First-principles data

According to MS0, the (11-20) surface of MgHg2Zn2Te5 (R3m) (8.9 Å film) has a calculated E_g of 1.43 eV. At the HSE12s+SOC level, the (100) surface of Ca2Pd2Ag (Immm) (8.9 Å film) shows a calculated E_g of 0.00 eV. According to HSE06 hybrid DFT, a cubic lutetium dodecaboride(0 0 1) slab (Fm-3m, No. 225) (7.4 Å film) has a calculated E_g of 0.00 eV. Experimentally, bulk LuB12 (Fm-3m) has a band gap of 0 eV (a metal, no gap). According to r2SCAN+D3(BJ), a rhombohedral lithium niobite(11-20) slab (R3m, No. 160) (10.1 Å film) has a calculated E_g of 0.49 eV. At the DFT (PBEsol) level, monoclinic Li5AgV2S6Se2 (Cm, No. 8) shows a calculated E_g of 1.34 eV. According to HSE06 hybrid DFT, the (100) surface of Sb6S2Te7 (C2/m) (8.3 Å film) has a calculated E_g of 1.23 eV. According to r2SCAN+D4, a tetragonal AuCuIn4(1 0 1) slab (P4/mmm, No. 123) (7.4 Å film) has a calculated E_g of 0.00 eV. At the HSE06 hybrid DFT level, tetragonal Mg7Sn (I4/mmm, No. 139) shows a calculated E_g of 0.00 eV. At the vdW-DF-C09 level, an orthorhombic tritin tetraoxide(1 0 0) slab (Pbam, No. 55) (10.9 Å film) shows a calculated E_g of 1.08 eV. In experiments on Sn3O4 (phase not stated), the optical gap is 2.62 eV (hydrothermally grown microspheres). According to HSE06 hybrid DFT, MnTiO3 (Pnma) (remark: not the ground state) has a calculated E_g of 2.50 eV. At the HSE06 hybrid DFT level, the (11-20) surface of NiTe (R3m) (5.2 Å film) shows a calculated E_g of 0.00 eV. At the DFT (PBEsol) level, an orthorhombic WRh3(1 0 0) slab (Pmmn, No. 59) (6.5 Å film) shows a calculated E_g of 0.00 eV.